Calculated properties

## CSi5 in I-4m2, +0.75% shear strain between [100] and [001]
GGA-PBEsol results
near-Fermi-level density of states (DOS, window half-width ≈ 0.2 eV): 0.065 states/eV per atom
ΔE vs. the undeformed cell: 0.246 meV/atom
shearing stress (τ): 0.644 GPa

## In2PSb in P3m1
GGA-PBEsol results
near-Fermi-level density of states (DOS, window half-width ≈ 0.2 eV): 0.062 states/eV per atom

## ordered In₀.₂₅Ga₀.₇₅P in R3m, -1.5% biaxial strain in the (0001) plane
GGA-PBEsol results
harmonic average of the effective mass of holes over crystal directions: 0.244 m0
ΔE vs. the undeformed cell: 5.600 meV/atom
average in-plane stress (σ_xx + σ_yy)/2 (tensile > 0): -2.748 GPa

## ordered In₀.₂₅Ga₀.₅Al₀.₂₅As in R3m
GGA-PBE results
a-axis lattice constant: 4.141 Å
lattice parameter c: 40.66 Å
ρ: 4.794 g/cm³
average distance from each atom to its closest neighbor: 2.507 Å

## La₂YLuO₆ in P3m1
WC results
remark: doubtful: it includes the strain energy of another functional's geometry
E_f: -3.5 eV atom⁻¹

## CdSnO3 in R32, -0.8% biaxial strain in the (11-20) plane
GGA-PBEsol results
remark: doubtful
harmonic average of the effective mass of holes over crystal directions: 1.604 m0

## ordered Ga₁.₅Al₀.₅O₃ in Cm, +3.6% uniaxial strain along [100]
GFN1-xTB (tight binding) results
atomic volume: 11 Å³ per atom

## InBi₅ in P6̄2m
GGA-PBEsol results
atomic volume: 30 Å³ per atom

## PtAl in P6̄m2
GGA-PBEsol results
computed energy band gap: 0.0 eV
measured: PtAl (cubic chiral B20 (FeSi type), P213): band gap = 0 eV (metallic, no gap)

## Au7Cu3 in C2, +3% biaxial strain in the (100) plane
GGA-PBE results
remark: doubtful
ΔE vs. the undeformed cell: 8.410 meV/atom

## Li2PBiO6 in R3
GGA-PBE results
remark: doubtful: it includes the strain energy of another functional's geometry
E_f: -1.6 eV atom⁻¹

## TiGeC₂ in P6₃mc, -0.8% biaxial strain in the (0001) plane
PET-OMat-S+D3(BJ) (machine-learned potential) results
remark: without LO-TO splitting
highest phonon wavenumber at q = 0 (without LO–TO splitting): 748 cm⁻¹

## TaNbC2 in P4/mmm
GGA-PBE results
basal-plane ρλ: 7.316 10⁻¹⁶ Ω m²
product of resistivity and electron mean free path along the c direction: 7.195 10⁻¹⁶ Ω m²

## W₃Re in Immm, +0.8% uniaxial strain along [010]
GGA-PBEsol results
near-Fermi-level density of states (DOS, window half-width ≈ 0.2 eV): 0.644 states/eV per atom
⟨v_F⟩: 6.235 10⁵ m/s
ΔE vs. the undeformed cell: 0.947 meV/atom
uniaxial stress (tension positive): 2.958 GPa

## ordered Ta₀.₅Nb₀.₅P₄ in P4/mmm
PET-OMat-S (machine-learned potential) results
frequency of the lowest Γ-point optical mode (negative values denote imaginary frequencies): 87.97 cm⁻¹

## ZrMoSi₄ in P2, -0.8% biaxial strain in the (010) plane
MACE-MPA-0 (machine-learned potential) results
atomic volume: 15 Å³ per atom